Ga2AlSb3 [P3m1]
functional: GW (G0W0 from PBEsol)
calculated band gap: 0.80 eV

GaAlO3 [R3c]
functional: HSE06 hybrid DFT
calculated minimum direct band gap: 5.867 eV
measured: GaAlO3 (alloy, R-3c): band gap 6.45 eV (film, XPS energy-loss onset)

BeGa2O4 [P21/m], +1.2% equibiaxial strain in (001)
functional: DFT (PBE)
maximum distance from Ga to its first-shell neighbors: 1.907 Å
strain perpendicular to the (001) plane: -1.195 %

CoCl2 [P-3m1]
functional: vdW-DF-cx
volume per atom: 18.8 A^3/atom
measured: CoCl2 (R-3m): volume 21.09 Å³/atom (diffraction)

Cr4NbN5 [Immm]
functional: DFT (PBEsol)
DOS within ~0.2 eV of EF: 0.683 states/eV per atom
spin polarization near the Fermi level: 46.11 %
largest single-site spin moment (m_max): 2.368 Bohr magnetons

W3MoS8 [P-6m2], -2.25% biaxial strain in the (0001) plane, other dimensions held
functional: PBE+D3(BJ)
nearest-neighbor distance averaged over all atoms: 2.391 Å
shortest S nearest-neighbour distance: 2.385 Å
maximum distance from S to its first-shell neighbors: 2.393 Å

Ga6AlAs7 [R3m], +3% uniaxial strain along [1-100], other dimensions held
functional: DFT (PBEsol)
E(ε) − E(0): 7.852 meV atom⁻¹
uniaxial stress (tension positive): 3.752 GPa

A15 V3As [Pm-3n], +1% equibiaxial strain in (110)
functional: DFT (PBE)
remark: without LO-TO splitting
ω_max(Γ): 284 cm^-1

SiC [I-4m2]
functional: DFT (PBEsol)
lattice parameter a: 2.959 Å
cell parameter along the c axis: 24.11 Å
mass per unit volume: 3.153 g/cm^3
nearest-neighbor distance averaged over all atoms: 1.813 Å
shortest C nearest-neighbour distance: 1.713 Å
maximum distance from C to its first-shell neighbors: 1.872 Å
measured: SiC (hexagonal, P63mc): density 3.2 g/cm³ (300 K)

InGa2AlSb4 [Pmm2], -1.5% equibiaxial strain in (100)
functional: r2SCAN meta-GGA
calculated minimum direct band gap: 0.624 eV

Y2GeSiO7 [Cm], uniaxial strain ε = +2% along [001]
functional: HSE06@PBE
calculated band gap: 6.35 eV

Al4Se3S [P3m1]
functional: PBEsol+D3(BJ)
remark: doubtful: it includes the strain energy of another functional's geometry
E_form: -0.66 eV atom⁻¹

TaMnPb2Si2 [C2/m]
functional: DFT (PBEsol)
net magnetization: 0.54 μB per atom

cubic InN
functional: PET-OMat-S (machine-learned potential)
arithmetic mean of the Voigt and Reuss shear moduli: 55.29 GPa
E_VRH: 143.8 GPa
elastic constant C11: 162.4 GPa
elastic constant C12: 98.49 GPa
elastic constant C44: 79.79 GPa
ν (Hill average): 0.300

InGa2Al3N6 [Cm], at a pressure of 16 GPa
functional: PW91
remark: doubtful
orientationally averaged effective hole mass (harmonic average): 0.800 m_e

Ge7C [P3m1]
functional: SevenNet-0 (machine-learned potential)
remark: doubtful: it relaxed to a cell whose proportions differ from the given one's by over 8%
lowest zone-center optical phonon frequency (negative if imaginary): 38.11 cm^-1

ScGa2AlO6 [Cm]
functional: DFT-LDA
average electron effective mass: 0.38 m_e

C3Si5 [R3m]
functional: DFT (PBEsol)
volume per atom: 12.2 A^3/atom

Mo6PtAl [P-4m2], uniaxial strain ε = -3% along [100]
functional: SevenNet-0 (machine-learned potential)
volume per atom: 15.4 A^3/atom

InTe, sheet, +0.5% uniaxial strain in its plane, at right angles to a shortest lattice vector
functional: DFT (PBE)
calculated band gap: 1.31 eV

SnPb4Si [P3m1], at 1.5 GPa
functional: PET-MAD-S 1.6 (machine-learned potential)
volume per atom: 35.1 A^3/atom

rocksalt AlN, +0.8% equibiaxial strain in (111)
functional: PET-MAD-S 1.6 (machine-learned potential)
lowest zone-center optical phonon frequency (negative if imaginary): 424.3 cm^-1

WMo4As4P [Cm], +0.8% biaxial strain in the (001) plane
functional: DFT-LDA
DOS within ~0.2 eV of EF: 0.456 states/eV per atom
E(ε) − E(0): 2.767 meV atom⁻¹
mean biaxial stress (tension positive): 3.436 GPa

RhAuPb4 [I422], -0.8% uniaxial strain along [110]
functional: DFT (PBEsol)
calculated band gap: 0.00 eV